Within G₀W₀@r²SCAN, AgRb2S4V (space group Fddd) (at the r2SCAN+rVV10 geometry) is found to have a calculated minimum direct energy gap of 2.85 eV.
Within HSE06, B3NaO5 (space group P21/c) is found to have a heat of formation of -2.49 eV/atom. Experiment gives B3NaO5 (P21/c) a formation enthalpy of -2299.1 kJ/mol (monoclinic, 298 K).
1T-Se2Zr was studied in SCAN, where its calculated electronic band gap equals 0.73 eV. As measured, Se2Zr (P-3m1) has a band gap of 1.18 eV.
Within QSGW with the vertex, Tl3AsSe3 (space group R3m) (on the r2SCAN+rVV10 structure) is found to have a calculated electronic band gap of 1.46 eV. When Tl3AsSe3 (R3m) is measured, the band gap is 1.3 eV.
Within r²SCAN0, cubic O2Zr (space group Fm-3m) is found to have a zone-center transverse-optic mode frequency ω_TO of 266 cm-1. When it is measured, the zone-centre TO phonon is 354 cm⁻¹ (fluorite).
Within r²SCAN+U, spinel Cr2O4Zn (remark: in its own antiferromagnetic order) is found to have a net magnetic moment μ of 0.00 μB per atom.
T′-phase CuNd2O4 was studied in HSEsol (remark: the highest of several in any direction), where its longitudinal-optical (LO) phonon frequency at the Brillouin zone center equals 627 cm-1.
Within G₀W₀@r²SCAN, aeschynite-type CaO6Ta2 (based on the r2SCAN crystal structure) is found to have a calculated electronic band gap of 5.55 eV. As measured, CaO6Ta2 (phase not stated) has a band gap of 4.0 eV.
Within r2SCAN, Ag (space group Fm-3m) is found to have a cell length a of 4.106 Å. In experiments on Ag (Fm-3m), a = 4.08 Å.
Cl3Zr (space group P63/mcm) was studied in revTPSS (remark: it relaxed far from the starting structure), where its cell length a equals 7.852 Å and its c-axis length equals 6.044 Å. Measurements on it find a = 6.38 Å (β-TiCl3 type, X-ray diffraction).
Cs4Ge(P2Se6)2 (space group Pca21) was studied in r²SCAN+rVV10, where its heat of formation equals -0.69 eV/atom.
Within vdW-DF3-opt2, Pb3Sc5 (space group P63/mcm) is found to have a net magnetic moment μ of 0.00 μB per atom.